Computed values

Calculations on BaAlSn3 (C2/m, monoclinic) with r²SCAN yield a V/N of 31.2 Å³ per atom.
Calculations on ZnSc2S4 (P4/mmm) with r²SCAN yield a shear modulus μ of 51 GPa and an elastic modulus (E) of 129 GPa.
Calculations on strontium manganite (P63/mmc, hexagonal) with r²SCAN+U yield a V/N of 11.3 Å³ per atom.
Calculations on AgAlS2 (P-4m2) with r²SCAN yield a V/N of 21.2 Å³ per atom. Experimentally, AgAlS2 (P3m1) has a volume of 18.14 Å³/atom (diffraction).
Calculations on CoPaO4 (I41/amd) with r²SCAN yield a total magnetic moment per atom of 0.00 μB per atom.
With r²SCAN, we obtain for manganese orthogermanate (P-42m, tetragonal) a calculated Eg^dir of 1.61 eV.
With r²SCAN+U, we obtain for Ti3V10O16 (R-3m, rhombohedral) a B0 of 163 GPa.
Calculations on Sc2MoN4 (Imma, orthorhombic) with r²SCAN yield a calculated density of 4.65 g cm⁻³, a ΔE vs. competing phases of 92 meV/atom and an atomisation energy per atom of 6.04 eV atom⁻¹.